Within PBE+D3(BJ), TaNBr (P-3m1) (+4.5% (0001) biaxial strain) is found to have a lattice constant a of 3.352 angstrom, a c lattice constant of 22.62 angstrom, a ρ of 8.295 g/cm^3, an average distance from each atom to its closest neighbor of 2.361 angstrom, a minimum first-shell distance around Br of 2.685 angstrom and a first-shell Br bond distance (max.) of 3.352 angstrom. Na2V3SeO8 (R-3m) was studied in PBE+U, where its lattice constant a equals 6.216 angstrom and its c lattice constant equals 15.29 angstrom. Within r²SCAN, LuBa₂Cu₃O₆ (P4/mmm) (+2.4% axial strain in the [001] direction) is found to have a lattice constant a of 3.819 angstrom, a c lattice constant of 12.20 angstrom, a ρ of 6.869 g/cm^3, an average distance from each atom to its closest neighbor of 2.070 angstrom, a minimum first-shell distance around Cu of 1.812 angstrom and a first-shell Cu bond distance (max.) of 1.916 angstrom. When unstrained LuBa2Cu3O6 (P4/mmm) is measured, a = 3.84, c = 11.841 Å (diffraction). Within GGA-PBE, Cr₃FeO₆ (R3) is found to have a lattice constant a of 4.964 angstrom, a c lattice constant of 13.86 angstrom, a ρ of 5.183 g/cm^3, an average distance from each atom to its closest neighbor of 1.954 angstrom, a minimum first-shell distance around Fe of 1.962 angstrom and a first-shell Fe bond distance (max.) of 2.162 angstrom. Within GGA-PBEsol, delta-MoN (P63mc) (-1% biaxial strain in the (0001) plane) is found to have a lattice constant a of 5.623 angstrom, a c lattice constant of 5.650 angstrom, a ρ of 9.441 g/cm^3, an average distance from each atom to its closest neighbor of 2.126 angstrom and an out-of-plane strain normal to (0001) of 0.619 %. Experimentally, unstrained MoN (hexagonal) has a density of 9.2 g/cm³ (298 K). Experimentally, unstrained MoN (hexagonal, P63mc) has a = 5.725, c = 5.608 Å (superstructure cell with doubled axes). Within r²SCAN, W₃MoGeSi₇ (Cm) (+2.4% (001) biaxial strain) is found to have a lattice constant a of 8.688 angstrom, a cell parameter along the b axis of 3.304 angstrom, a c lattice constant of 12.38 angstrom, a ρ of 8.970 g/cm^3, an average distance from each atom to its closest neighbor of 2.620 angstrom and a minimum first-shell distance around Ge of 2.637 angstrom. Within PBE+U, Lu₃Sb₃V₂O₁₄ (C2) is found to have a lattice constant a of 12.30 angstrom, a cell parameter along the b axis of 7.332 angstrom, a c lattice constant of 7.189 angstrom and an angle between the a and c axes of the conventional cell of 123.2 deg. Within PBE+D3(BJ), ZrPtS₂Se₂ (P-3m1) is found to have a lattice constant a of 3.660 angstrom, a c lattice constant of 21.71 angstrom, a ρ of 6.704 g/cm^3, an average distance from each atom to its closest neighbor of 2.533 angstrom, a minimum first-shell distance around Se of 2.490 angstrom and a first-shell Se bond distance (max.) of 2.675 angstrom. Within GGA-PBEsol, NiPt (P-3m1) is found to have a lattice constant a of 2.669 angstrom, a c lattice constant of 8.488 angstrom, a ρ of 16.09 g/cm^3 and an average distance from each atom to its closest neighbor of 2.510 angstrom. In2Al2P3Sb (Cmm2) (P2 order) was studied in GGA-PBEsol, where its lattice constant a equals 8.293 angstrom, its cell parameter along the b axis equals 8.205 angstrom, its c lattice constant equals 5.833 angstrom, its ρ equals 4.169 g/cm^3 and its average distance from each atom to its closest neighbor equals 2.470 angstrom. Within GGA-PBEsol, BaCaNb₂O₆ (P4/mmm) (+0.75% (110) biaxial strain) is found to have a lattice constant a of 4.034 angstrom, a c lattice constant of 8.116 angstrom, a ρ of 5.775 g/cm^3, an average distance from each atom to its closest neighbor of 2.171 angstrom, a minimum first-shell distance around Ca of 2.799 angstrom and a first-shell Ca bond distance (max.) of 2.873 angstrom. Within GGA-PBEsol, Zr₄O₇Te (Pmm2) (-2.4% axial strain in the [010] direction) is found to have a lattice constant a of 3.535 angstrom, a cell parameter along the b axis of 3.678 angstrom, a c lattice constant of 12.81 angstrom, a ρ of 6.027 g/cm^3, an average distance from each atom to its closest neighbor of 2.100 angstrom and a minimum first-shell distance around O of 1.984 angstrom. Within GGA-PBEsol, Ga2AlP3 (P3m1) (+2.4% uniaxial strain along [1-100]) is found to have a lattice constant a of 3.920 angstrom, a c lattice constant of 9.405 angstrom, a ρ of 3.495 g/cm^3, an average distance from each atom to its closest neighbor of 2.364 angstrom, a minimum first-shell distance around Ga of 2.357 angstrom and a first-shell Ga bond distance (max.) of 2.388 angstrom. Within GGA-PBE, V₄Co₃Ni₅Sn₄ (P-43m) is found to have a lattice constant a of 6.023 angstrom, a ρ of 8.731 g/cm^3 and an average distance from each atom to its closest neighbor of 2.579 angstrom. Within r²SCAN, CoPtNi₂Si₄ (Pm) is found to have a lattice constant a of 5.186 angstrom, a cell parameter along the b axis of 3.384 angstrom, a c lattice constant of 5.738 angstrom, a ρ of 7.978 g/cm^3, an average distance from each atom to its closest neighbor of 2.285 angstrom and an angle between the a and c axes of the conventional cell of 90.43 deg. ordered Hf₀.₅Ti₀.₅C (P4/mmm) was studied in GGA-PBE, where its lattice constant a equals 3.193 angstrom, its c lattice constant equals 4.500 angstrom, its ρ equals 9.060 g/cm^3 and its average distance from each atom to its closest neighbor equals 2.250 angstrom. ZnIn₂S₄ (C2) was studied in r²SCAN, where its lattice constant a equals 7.774 angstrom, its cell parameter along the b axis equals 11.20 angstrom, its c lattice constant equals 5.495 angstrom, its ρ equals 4.155 g/cm^3 and its average distance from each atom to its closest neighbor equals 2.385 angstrom. When ZnIn2S4 (layered hexagonal) is measured, the density is 4.38 g/cm³. Within r²SCAN, Y₃NbO₇ (Cmmm) (at p = 10 GPa) is found to have a lattice constant a of 7.169 angstrom, a cell parameter along the b axis of 10.30 angstrom, a c lattice constant of 3.783 angstrom, a ρ of 5.605 g/cm^3, an average distance from each atom to its closest neighbor of 2.060 angstrom and a minimum first-shell distance around Nb of 1.891 angstrom. SbVO₄ (I4₁md) was studied in PBE+U, where its lattice constant a equals 6.624 angstrom and its c lattice constant equals 6.311 angstrom. Y₂CoAl₆Si₄ (R-3m) was studied in GGA-PBE, where its lattice constant a equals 4.095 angstrom and its c lattice constant equals 50.90 angstrom. YLuO₃ (P3m1) (+1% (11-20) biaxial strain) was studied in GGA-PBE, where its lattice constant a equals 3.636 angstrom, its c lattice constant equals 5.892 angstrom, its ρ equals 7.751 g/cm^3, its average distance from each atom to its closest neighbor equals 2.247 angstrom, its minimum first-shell distance around O equals 2.153 angstrom and its first-shell O bond distance (max.) equals 2.623 angstrom. rock-salt CsF (at p = 1 GPa) was studied in r²SCAN, where its lattice constant a equals 5.944 angstrom, its ρ equals 4.803 g/cm^3, its average distance from each atom to its closest neighbor equals 2.972 angstrom, its minimum first-shell distance around Cs equals 2.972 angstrom, its first-shell Cs bond distance (max.) equals 2.972 angstrom and its change in cell volume equals -3.450 %. Experimentally, CsF (Fm-3m) at ambient pressure has a = 6.008 Å and a density of 4.64 g/cm³ (single crystal). Ge₂SiN₄ (Cc) (at p = 16 GPa) was studied in GGA-PBEsol, where its lattice constant a equals 6.577 angstrom, its cell parameter along the b axis equals 9.250 angstrom, its c lattice constant equals 5.660 angstrom, its ρ equals 5.428 g/cm^3, its average distance from each atom to its closest neighbor equals 1.752 angstrom and its minimum first-shell distance around Ge equals 1.792 angstrom. Within GGA-PBE, Na2PbSnO4 (P-6m2) (at 10 GPa) is found to have a lattice constant a of 3.872 angstrom, a c lattice constant of 9.046 angstrom, a ρ of 6.163 g/cm^3, an average distance from each atom to its closest neighbor of 2.138 angstrom, a minimum first-shell distance around Pb of 2.235 angstrom and a first-shell Pb bond distance (max.) of 2.235 angstrom. Within GGA-PBEsol, cotunnite (PbCl₂) (Pnma) (+3.6% (010) biaxial strain) is found to have a lattice constant a of 7.812 angstrom, a cell parameter along the b axis of 4.348 angstrom, a c lattice constant of 9.393 angstrom, a ρ of 5.790 g/cm^3, an average distance from each atom to its closest neighbor of 2.833 angstrom and a minimum first-shell distance around Pb of 2.815 angstrom. Experiment gives PbCl2 (Pnma) a = 7.608, b = 4.525, c = 9.03 Å (diffraction, on the paper's own axes). Experiment gives unstrained PbCl2 (cotunnite, Pnma) a density of 5.8 g/cm³. YSc₄N₅ (C2/m) (-3% (010) biaxial strain) was studied in GGA-PBE, where its lattice constant a equals 10.47 angstrom, its cell parameter along the b axis equals 3.303 angstrom, its c lattice constant equals 7.742 angstrom, its ρ equals 4.828 g/cm^3, its average distance from each atom to its closest neighbor equals 2.197 angstrom and its minimum first-shell distance around Y equals 2.298 angstrom. HfMo3N4 (P-3m1) was studied in GGA-PBEsol, where its lattice constant a equals 2.874 angstrom, its c lattice constant equals 11.40 angstrom, its ρ equals 10.64 g/cm^3 and its average distance from each atom to its closest neighbor equals 2.174 angstrom. GaAl₃P₃As (Cm) (-1% (001) biaxial strain) was studied in GGA-PBEsol, where its lattice constant a equals 12.80 angstrom, its cell parameter along the b axis equals 3.861 angstrom, its c lattice constant equals 6.800 angstrom, its ρ equals 3.191 g/cm^3, its average distance from each atom to its closest neighbor equals 2.364 angstrom and its minimum first-shell distance around Al equals 2.355 angstrom. Within PBE+D3(BJ), W3MoS6Se2 (Imm2) (+2% biaxial strain in the (010) plane) is found to have a lattice constant a of 3.248 angstrom, a cell parameter along the b axis of 24.50 angstrom, a c lattice constant of 5.618 angstrom, a ρ of 7.412 g/cm^3, an average distance from each atom to its closest neighbor of 2.439 angstrom and a minimum first-shell distance around S of 2.412 angstrom. Within GGA-PBEsol, Sr₂YTaF₁₂ (C222) is found to have a lattice constant a of 7.572 angstrom, a cell parameter along the b axis of 10.95 angstrom, a c lattice constant of 5.375 angstrom, a ρ of 5.014 g/cm^3 and an average distance from each atom to its closest neighbor of 2.108 angstrom. ordered Zr₀.₇₅Ti₀.₂₅O₂ (I-42m) was studied in GGA-PBEsol, where its lattice constant a equals 5.025 angstrom, its c lattice constant equals 10.38 angstrom, its ρ equals 5.694 g/cm^3 and its average distance from each atom to its closest neighbor equals 1.980 angstrom. Ba2TaSnO6 (P4/mmm) (+1.2% biaxial strain in the (001) plane) was studied in GGA-PBEsol, where its lattice constant a equals 4.198 angstrom, its c lattice constant equals 8.368 angstrom, its ρ equals 7.547 g/cm^3, its average distance from each atom to its closest neighbor equals 2.220 angstrom, its minimum first-shell distance around Ta equals 1.946 angstrom and its first-shell Ta bond distance (max.) equals 2.099 angstrom.